We ran HSE06@PBE on matlockite-type BaFBr (P4/nmm) and found that its calculated direct gap E$_g$,dir is 6.044 eV. Measurements on it find a band gap of 8.3 eV (excitation spectrum threshold). When cubic LaPtBi (lanthanum platinum bismuthide) (No. 216) (on the lattice of LuPtBi) is calculated with LDA (remark: doubtful), the calculated direct gap E$_g$,dir is 0.345 eV. We ran HSE06@PBE on monoclinic SnSi$_3$O$_8$ (No. 5) and found that its calculated direct gap E$_g$,dir is 5.502 eV. When monoclinic TiSi$_2$O$_6$ (No. 5) (+0.5% biaxial strain in the (100) plane) is calculated with HSE06, the calculated direct gap E$_g$,dir is 6.078 eV. When InGaAlAs3 (Pmm2) is calculated with HSE06, the calculated direct gap E$_g$,dir is 1.276 eV. We ran HSE06@PBE on tetragonal PbSnO$_2$ (No. 99) (+1.2% biaxial strain in the (001) plane) and found that its calculated direct gap E$_g$,dir is 2.470 eV. We ran PBEsol on M'-type yttrium tantalate (+1% biaxial strain in the (100) plane, other dimensions held) and found that its calculated direct gap E$_g$,dir is 4.366 eV. As measured, unstrained YTaO4 (C2/c) has a band gap of 5.0 eV (transmittance). We ran HSE06@PBE on orthorhombic NaLiB$_2$H$_8$ (No. 38) and found that its calculated direct gap E$_g$,dir is 7.902 eV. We ran PBE on hexagonal AlBN$_2$ (No. 187) and found that its calculated direct gap E$_g$,dir is 2.873 eV. We ran PBE0@PBE on MgCdZn2O4 (Pm) and found that its calculated direct gap E$_g$,dir is 3.054 eV. We ran LAK on 3R-WSe2 (R3m) and found that its calculated direct gap E$_g$,dir is 1.653 eV. In experiments on WSe2 (P63/mmc), the smallest direct gap is 1.62 eV (300 K, piezoreflectance). When rhombohedral InAlO$_3$ (No. 155) (-1% biaxial strain in the (10-10) plane) is calculated with HSE06@PBE, the calculated direct gap E$_g$,dir is 4.614 eV. When Sb2SSeTe (#160) ((0001)-plane biaxial strain: +1.5%, cell clamped out of plane) is calculated with PBE+D3(BJ), the calculated direct gap E$_g$,dir is 0.584 eV. When orthorhombic Hf$_3$ZrO$_8$ (No. 38) is calculated with HSE06@PBE, the calculated direct gap E$_g$,dir is 6.481 eV. When a sheet of HfSSe (+2.25% biaxial strain in its plane) is calculated with HSEsol, the calculated direct gap E$_g$,dir is 2.395 eV. When monoclinic SnGe$_2$N$_4$ (No. 11) (-1.5% biaxial strain in the (100) plane, other dimensions held) is calculated with PBE0@PBE, the calculated direct gap E$_g$,dir is 3.499 eV. When HgZn4Se4Te (Imm2) (-2.4% biaxial strain in the (001) plane) is calculated with PBE, the calculated direct gap E$_g$,dir is 0.312 eV. We ran r2SCAN on orthorhombic MgZn$_3$O$_4$ (No. 38) and found that its calculated direct gap E$_g$,dir is 1.697 eV. As measured, MgZn3O4 (alloy, P63mc) has a band gap of 3.83 eV (film, optical absorption). We ran LDA on trigonal Sn$_2$SSe$_3$ (No. 156) (-1% biaxial strain in the (0001) plane) and found that its calculated direct gap E$_g$,dir is 0.617 eV. When trigonal W$_4$SSe$_7$ (No. 156) is calculated with PBE0@PBE, the calculated direct gap E$_g$,dir is 2.214 eV. We ran r2SCAN on tetragonal In$_5$P$_4$As (No. 119) (-0.75% biaxial strain in the (001) plane) and found that its calculated direct gap E$_g$,dir is 0.827 eV. When MgZn3Cd2O6 (Cm) (+2% biaxial strain in the (100) plane) is calculated with HSE06@PBE, the calculated direct gap E$_g$,dir is 2.029 eV. We ran HSEsol on gamma-GaSe (R3m) (+2% biaxial strain in the (0001) plane) and found that its calculated direct gap E$_g$,dir is 1.009 eV. As measured, unstrained GaSe (R3m) has a band gap of 2.0 eV. We ran rSCAN on Si5C4Ge (I-4) (-0.5% biaxial strain in the (001) plane) and found that its calculated direct gap E$_g$,dir is 1.286 eV. We ran HSE06@PBE on K2PdBr4 (P4/mmm) (on the lattice of K2PdCl4) and found that its calculated direct gap E$_g$,dir is 2.394 eV. When wurtzite copper(I) chloride is calculated with HSE06, the calculated direct gap E$_g$,dir is 2.488 eV. In the lab, CuCl (sphalerite, F-43m) shows a band gap of 3.4 eV (4.2 K, direct). We ran r2SCAN on orthorhombic BaPbHf$_2$O$_6$ (No. 25) and found that its calculated direct gap E$_g$,dir is 4.237 eV. When hexagonal RbScO$_2$ (No. 194) (-1.5% biaxial strain in the (0001) plane) is calculated with HSEsol, the calculated direct gap E$_g$,dir is 5.517 eV. When vacancy-ordered double perovskite cesium hexabromopalladate(IV) is calculated with HSEsol, the calculated direct gap E$_g$,dir is 1.572 eV. When orthorhombic Mg$_6$SiSnGe (No. 44) (+1.6% biaxial strain in the (010) plane) is calculated with HSEsol (remark: doubtful: the step to a band edge, which was taken from another method's bands, may not hold here), the calculated direct gap E$_g$,dir is 0.572 eV. We ran PBEsol on orthorhombic PbZrO$_3$ (lead zirconate) (No. 62) (+1% uniaxial strain along [010]) and found that its calculated direct gap E$_g$,dir is 2.720 eV. We ran LDA on trigonal Ga$_2$ScBN$_4$ (No. 156) and found that its calculated direct gap E$_g$,dir is 2.184 eV.